Computed values

1. trigonal SiGe in P-3m1, No. 164: PBE (remark: without LO-TO splitting) highest optical phonon frequency at Γ 467 cm^-1; vs experimental value: Si0.5Ge0.5 (diamond-type random alloy, Fd-3m): highest zone-centre phonon 490 cm⁻¹ (film, 300 K, Raman scattering)
2. CoAuSi2 in Pmn21: MACE-MPA-0 (machine-learned potential) (remark: without LO-TO splitting) highest optical phonon frequency at Γ 356 cm^-1